Simulation summary

[hybrid DFT (HSE06)] orthorhombic Sr2CdSb2 [Cmc21], +0.5% uniaxial strain along [001]: lowest Γ-point phonon frequency excluding acoustic modes (imaginary reported as negative) = 52.13 cm-1
[TM] hexagonal MgRhSi [P-62m] (remark: doubtful: it includes the strain energy of another functional's geometry): formation energy from the elements = -0.57 eV per atom
[PET-MAD-S 1.6 (machine-learned potential)] PbSe2 [I4/mcm], +0.75% biaxial strain in the (001) plane (remark: without LO-TO splitting): highest phonon wavenumber at q = 0 (without LO–TO splitting) = 247 cm-1
[HISS+SOC] IrSnTe [P21/c], -3% biaxial strain in the (001) plane: atomic volume = 21.1 Å³ per atom
[PET-OMAD-S (machine-learned potential)] cubic Cu7Ge [Fm-3m]: formation energy from the elements = -0.02 eV per atom
[hybrid DFT (HSE06)] tetragonal WRu3 [I4/mmm]: lowest Γ-point phonon frequency excluding acoustic modes (imaginary reported as negative) = 88.99 cm-1
[evGW0@PBEsol] orthorhombic CaIn2O4 [Cmcm]: calculated min. direct gap = 3.227 eV; vs expt.: CaIn2O4 (Pnma): band gap = 3.2 eV (powder, approximate, RuO2-loaded photocatalyst)
[DFT-PBEsol] monoclinic Hg2Zn4TeSSe4 [C2], +3.6% shear strain between [100] and [010] (remark: without LO-TO splitting): highest phonon wavenumber at q = 0 (without LO–TO splitting) = 292 cm-1
[DFT (r2SCAN)] monoclinic CaLaAlGaSi2 [C2/m]: near-Fermi-level density of states (DOS, window half-width ≈ 0.4 eV) = 0.398 states/eV per atom, highest Γ-point phonon frequency of the simulation cell = 455.2 cm-1, mixing energy relative to CaLaAl2Si2 and CaLaGa2Si2 in the P-3m1 structure = 1.256 meV per atom
[DFT (LDA)] monoclinic Ga2IBr [C2/m] (remark: without LO-TO splitting): highest phonon wavenumber at q = 0 (without LO–TO splitting) = 329 cm-1
[DFT-PBEsol] monoclinic Mg2PbSeS2 [C2/m]: harmonic average of the effective mass of holes over crystal directions = 0.374 m_e, modulus of rigidity (Hill average) = 37.10 GPa, Young's modulus (Voigt–Reuss–Hill average) = 93.80 GPa, highest Γ-point phonon frequency of the simulation cell = 325.2 cm-1, mixing energy relative to Mg2PbS3 and Mg2PbSe3 in the P-3m1 structure = 5.609 meV per atom, polycrystalline Poisson's ratio ν (Hill average) = 0.264
[Tersoff (force field)] 15R-SiC [R3m], +0.8% uniaxial strain along [11-20]: atomic volume = 10.4 Å³ per atom; vs expt.: unstrained SiC (P3m1): volume = 10.34 Å³/atom (diffraction)
[DFT-PBEsol] monoclinic Cd6SeSTe4 [C2] (remark: doubtful: it relaxed to a cell whose proportions differ from the given one's by over 8%): formation energy from the elements = -0.35 eV per atom
[HISS] LaZn2 [P6/mmm]: near-Fermi-level density of states (DOS, window half-width ≈ 0.4 eV) = 0.757 states/eV per atom, highest Γ-point phonon frequency of the simulation cell = 173.7 cm-1
[DFT (r2SCAN)] PbScO2F [P21/m]: ε(0) = 18.1
[SCAN] tetragonal NiSi [P4/nmm] (remark: doubtful: it includes the strain energy of another functional's geometry): formation energy from the elements = -0.44 eV per atom; vs expt.: NiSi (Pnma): formation enthalpy = -20.6 kcal/mol (298 K)